DFT results

We ran HSE06 on Mg2CdTi3Ru3Ir3 (Imm2) and found that its formation enthalpy is -0.6 eV per atom. When diplatinum silicide (Pt2Si) (I4/mmm, tetragonal) (+2% strain along [001], no Poisson relaxation) is calculated with r2SCAN, the average distance from each atom to its closest neighbor is 2.489 angstrom, the shortest Pt–neighbor distance in the first coordination shell is 2.489 angstrom and the longest Pt bond length in the first coordination shell is 3.040 angstrom. When TlPF4 (C2, monoclinic) is calculated with r2SCAN (remark: doubtful: two programs disagree under PBEsol), the calculated energy gap is 4.4 eV. When Li3Na3TePo2 (Imm2, orthorhombic) is calculated with SCAN, the calculated energy gap is 2.3 eV. We ran PBEsol on AuLiH2 (R-3m, rhombohedral) (uniaxially strained by -3% along [0001]) and found that its energy relative to the unstrained structure is 2.774 meV/atom and its uniaxial stress σ (positive in tension) is -2.933 GPa. When zinc sulfide (ZnS) (P63mc, hexagonal) is calculated with HISS, the calculated energy gap is 3.9 eV. Experimentally, ZnS (phase not stated) has a band gap of 3.66 eV (300 K). When V3Ta2TiN6 (P3m1, trigonal) is calculated with PET-OMat-S (machine-learned potential), the B0 is 320 GPa. When Cr2Sr3O6 (I4/mmm, tetragonal) is calculated with r2SCAN, the magnetization M is 0.5 μB/atom. When Li2RbSb (R-3m, rhombohedral) is calculated with MN15-L, the average electron effective mass is 0.26 mₑ. We ran HSE06 on Al2In2P3As (P-4m2, tetragonal) (uniaxially strained by +3% along [110]) and found that its lowest zone-center optical phonon frequency (negative if imaginary) is 55.90 cm^-1. We ran r2SCAN+D3(BJ) on GaInBP3 (P3m1, trigonal) and found that its volume is 19 Å³/atom. When SrBaH3Br (C2/m, monoclinic) is calculated with PBEsol, the formation enthalpy is -1.1 eV per atom. When Cs2P2SO5 (Imm2, orthorhombic) is calculated with r2SCAN, the volume is 24 Å³/atom. When AuPtIrTi (Pmmm, orthorhombic) is calculated with PET-OMat-S (machine-learned potential), the shear modulus (VRH average) is 98.56 GPa, the Hill-averaged Young's modulus is 256.9 GPa, the Hill-averaged Poisson ratio is 0.304, the speed of sound (longitudinal, polycrystalline) is 4.555 km s⁻¹, the polycrystalline shear wave velocity is 2.419 km s⁻¹ and the θD from elastic constants is 322.2 K. When calcium tungstate (CaWO4) (I41/a, tetragonal) (uniaxially strained by -3% along [001]) is calculated with PBEsol, the calculated energy gap is 4.1 eV. We ran r2SCAN+D3(BJ) on phosphorus (P) (P2/m, monoclinic) (uniaxially strained by +0.5% along [010]) and found that its unit-cell parameter a is 4.469 angstrom, its b lattice parameter is 3.304 angstrom, its lattice parameter c is 5.565 angstrom, its density is 2.580 g cm⁻³, its average distance from each atom to its closest neighbor is 2.212 angstrom and its shortest P–neighbor distance in the first coordination shell is 2.212 angstrom. Measurements on unstrained P (white, I-43m) find a density of 1.823 g/cm³ (given as relative density). We ran vdW-DF-cx on Pd2TiHf3 (P4mm, tetragonal) and found that its DOS near EF (about ±0.4 eV) is 0.719 states/eV per atom. When kesterite copper zinc germanium sulfide ((100) in-plane biaxial strain of +3%, no out-of-plane cell relaxation) is calculated with DD-PBE0+SOC, the calculated energy gap is 1.4 eV. In the lab, unstrained Cu2ZnGeS4 (I-4) shows a band gap of 2.25 eV (single crystal, spectroscopic ellipsometry at room temperature). We ran LDA on Mg3Cd2S3Se2 (R3m, rhombohedral) and found that its average electron effective mass is 0.16 mₑ. We ran r2SCAN on GaSc4B3O12 (P-1, triclinic) and found that its formation enthalpy is -2.8 eV per atom. When Al5P2As3 (Imm2) is calculated with AM05, the directional harmonic mean hole mass ⟨1/mh*⟩⁻¹ is 0.320 mₑ. When titanium trisulfide (TiS3) (Cmcm, orthorhombic) ((010) in-plane biaxial strain of +1.5%, no out-of-plane cell relaxation) is calculated with r2SCAN+D3(BJ), the average distance from each atom to its closest neighbor is 2.247 angstrom, the shortest S–neighbor distance in the first coordination shell is 2.034 angstrom and the longest S bond length in the first coordination shell is 2.675 angstrom. When AuNi (P4/nmm, tetragonal) is calculated with EAM (force field) (remark: doubtful: it relaxed to a cell whose proportions differ from the given one's by over 8%; without LO-TO splitting), the highest-frequency Γ mode without LO–TO splitting is 223 cm^-1. When PN2F5 (Immm, orthorhombic) is calculated with r2SCAN+D3(BJ), the calculated smallest direct gap is 7.721 eV. When In2Ga2P3As (P-4m2) is calculated with HSE12s, the lowest zone-center optical phonon frequency (negative if imaginary) is 55.94 cm^-1. We ran PBEsol on Si2SnGe (Cc) (+1% uniaxial strain along [001]) and found that its energy relative to the unstrained structure is 0.875 meV/atom and its uniaxial stress σ (positive in tension) is 1.180 GPa. When AuAgSr2O4 (C2/m, monoclinic) ((100) in-plane biaxial strain of +1%, no out-of-plane cell relaxation) is calculated with PBEsol+D3(BJ), the energy relative to the unstrained structure is 1.495 meV/atom and the average in-plane normal stress (+ tensile, − compressive) is 1.997 GPa. When PdMgSrGe2 (I-4m2, tetragonal) (shear strain of +1.5% between the [100] and [001] directions) is calculated with PET-OMat-S (machine-learned potential) (remark: without LO-TO splitting), the highest-frequency Γ mode without LO–TO splitting is 268 cm^-1. When Zn3V (Pm-3m, cubic) is calculated with PBEsol, the volume is 13 Å³/atom. Experiment gives it a volume of 14.24 Å³/atom (diffraction). When chalcopyrite magnesium silicon phosphide (uniaxially strained by -0.75% along [001]) is calculated with r2SCAN, the calculated smallest direct gap is 1.573 eV. When unstrained MgSiP2 (chalcopyrite, I-42d) is measured, the band gap is 2.03 eV (298 K, pseudodirect, E perpendicular to c, photoconductivity). When W2IrNi (Pmm2) (-1.5% uniaxial strain along [100]) is calculated with HSE06 (remark: without LO-TO splitting), the highest-frequency Γ mode without LO–TO splitting is 229 cm^-1. When Mo3Ta4 (P6/mmm, hexagonal) is calculated with HSE06, the DOS near EF (about ±0.4 eV) is 0.627 states/eV per atom, the shear modulus (VRH average) is 71.64 GPa, the Hill-averaged Young's modulus is 194.8 GPa, the elastic modulus C11 is 374.6 GPa, the elastic modulus C12 is 208.7 GPa and the elastic modulus C13 is 140.5 GPa.